Calculated properties

SrAl2ZrO6 (I-42m) | GGA-PBEsol | electron band mass: 1.28 m₀
zinc-blende GaN (F-43m), +0.75% uniaxial strain along [001] | LDA | directional harmonic mean hole mass ⟨1/mh*⟩⁻¹: 0.354 m₀; vs measured: unstrained GaN (wurtzite, P63mc): hole mass 0.8 m_e (approximate)
KScSn2O6 (Amm2) | GGA-PBE | calculated minimum direct band gap: 1.691 eV
SrNbBiS6 (P312) | LDA | E_f: -0.83 eV/atom
Pb2SnTiO6 (P4/mmm) | PBE0 | calculated minimum direct band gap: 3.773 eV
Zr2CIn MAX phase (P63/mmc) | GGA-PBEsol | average volume per atom: 18.0 Å^3/atom
SnPb4Si (P3m1) | PW91 | DOS near EF (about ±0.4 eV): 0.305 states/eV per atom
TiMn2 Laves phase | r²SCAN | DOS near EF (about ±0.4 eV): 1.206 states/eV per atom
GaAlAs2 (Cm) | GGA-PBEsol | density ρ: 4.485 g/cm^3 | average distance from each atom to its closest neighbor: 2.453 angstrom | length of lattice vector a: 14.88 angstrom | length of lattice vector b: 4.002 angstrom | lattice constant c: 9.557 angstrom | angle between the a and c axes of the conventional cell: 105.8 deg
Hf2ZrNbO8 (P-4m2), 1.5 GPa | GGA-PBE | average volume per atom: 11.1 Å^3/atom
willemite-II Si3N4 (I-43d), +2% biaxial strain in the (001) plane | HSE06@PBE | calculated minimum direct band gap: 5.594 eV; vs measured: unstrained Si3N4 (γ, spinel, Fd-3m): band gap 5.05 eV
AgIn4 (I4/mmm) | LDA (remark: doubtful: it includes the strain energy of another functional's geometry) | E_f: 0.02 eV/atom
zincblende HgSe | r²SCAN | polycrystalline shear modulus in the Voigt-Reuss-Hill approximation: 13.61 GPa | Young's modulus E in the Hill approximation: 37.43 GPa | C11: 59.46 GPa | C12: 45.38 GPa | C44: 21.11 GPa | Poisson's ratio (Voigt–Reuss–Hill average): 0.375; vs measured: shear modulus 14.8 GPa (isotropic average of measured elastic constants), C11 59.5 GPa (single crystal, 298 K), C12 44 GPa (300 K), C44 22.7 GPa (ultrasonic wave velocities), Poisson's ratio 0.361 (isotropic average of measured elastic constants)
CdHgSe2 (P3m1), under biaxial strain of +0.5% in the (0001) plane | Stillinger-Weber (force field) | average volume per atom: 28.1 Å^3/atom
HfO2 (P42/nmc), +3% biaxial strain in the (001) plane, other dimensions held | rSCAN | strain-induced change in total energy: 37.06 meV atom⁻¹ | mean biaxial stress (tension positive): 17.54 GPa
Mn2Cu9Bi3 (Amm2) | GGA-PBE | net magnetization: 0.56 μB/atom
CaHfMoO6 (F-43m) | GGA-PBE | E_f: -2.70 eV/atom
TaNO (C2/m), under biaxial strain of +3% in the (001) plane, other dimensions fixed | PET-OMAD-S (machine-learned potential) | strain-induced change in total energy: 39.19 meV atom⁻¹ | mean biaxial stress (tension positive): 14.56 GPa
SnSi9 (I-4m2), +1% strain along the [001] axis, no transverse cell relaxation | PBE0 | calculated band gap: 1.55 eV
Ga4P3As (Amm2), 3 GPa | r²SCAN | average volume per atom: 20.2 Å^3/atom
Mg3Cd3S5Se (P3m1) | PBE+D3(BJ) | electron band mass: 0.21 m₀
CsCoCl3 (P6_3/mmc), spin-polarized, FM | AM05 | net magnetization: 0.60 μB/atom
NaGaF4 (I-4m2) | GGA-PBE | electron band mass: 0.62 m₀
In2Ga3Al3N8 (Pm), -1.5% biaxial strain in the (001) plane, other dimensions held | GGA-PBEsol | average distance from each atom to its closest neighbor: 1.919 angstrom | min. N–1NN distance: 1.854 angstrom | largest N–ligand distance in the first coordination shell: 2.159 angstrom
WMoO6 (P2_1), under biaxial strain of -2% in the (001) plane | GGA-PBEsol | length of lattice vector a: 3.822 angstrom | length of lattice vector b: 7.449 angstrom | lattice constant c: 7.655 angstrom | density ρ: 5.726 g/cm^3 | average distance from each atom to its closest neighbor: 1.785 angstrom | min. O–1NN distance: 1.750 angstrom
Pd2Ru2GeSi (P-6m2) | r²SCAN | DOS near EF (about ±0.2 eV): 0.652 states/eV per atom
SnGeSiO6 (P2) | mBJ (remark: doubtful) | directional harmonic mean hole mass ⟨1/mh*⟩⁻¹: 4.164 m₀
Al4As3Sb (Amm2) | PBE+D3 (remark: without LO-TO splitting) | maximum zone-center phonon frequency (no LO-TO splitting): 374 1/cm
RuWTi2O8 (Cm), on the lattice of HfWTi2O8 | r²SCAN | average distance from each atom to its closest neighbor: 1.889 angstrom | ⟨dNN⟩ (Ru site, 6-fold coordination): 2.043 angstrom
ilmenite-type CoMnO3, [0001] axis strained uniaxially by -1.5% | PET-OMat-S (machine-learned potential) | strain-induced change in total energy: 1.305 meV atom⁻¹ | uniaxial tensile stress (negative in compression): -2.691 GPa
half-Heusler ScNiSb | GGA-PBE | Poisson's ratio (Voigt–Reuss–Hill average): 0.237 | polycrystalline longitudinal sound velocity: 5.408 km s⁻¹ | transverse wave speed cT in a polycrystalline solid: 3.176 km s⁻¹ | Debye temperature derived from elastic moduli: 392.1 K
Cd3ZnSe4 (P-43m) | GGA-PBEsol | length of lattice vector a: 5.961 angstrom | density ρ: 5.632 g/cm^3 | average distance from each atom to its closest neighbor: 2.521 angstrom